Simulation summary

## CuSiAsS (space group R3m, #160), (11-20) slab, 5.6 Å thick film
PBEsol results
surface energy γ: 0.65 J/m²

## HfTaGe (space group P4/nmm), (001) surface, 7.4 Å film
MGGAC results
density of states within about 0.2 eV of the Fermi energy: 1.368 states/eV per atom

## TaPd11Sn4 (space group P4/mmm, #123), pair arrangement: intermediate
r2SCAN results
unit-cell parameter a: 8.076 Å
lattice parameter c: 7.998 Å
closest separation of the Ta atom pair: 3.999 Å

## Ba4Sr3Ca2 (space group C2/m, #12), (100) slab, 9.0 Å thick film
PBEsol results
workfunction: 2.33 eV

## pyrite-type RuO2, C at the O position, 1-in-16 replacement
r2SCAN results
energy of substitution: 4.57 eV

## Rb2VCl3F (space group Immm, #71), (100) slab, 10.5 Å thick film
r²SCAN+D3(BJ)-ATM results
remark: not the ground state
electron affinity (EA): 1.49 eV

## V5WRu4 (space group P4/mmm, #123)
HSE06 results
calculated energy gap: 0.00 eV

## L12 AuCu3 (space group Pm-3m)
EAM (force field) results
average volume per atom: 13.0 Å^3/atom
experiment: volume = 13.08 Å³/atom (diffraction)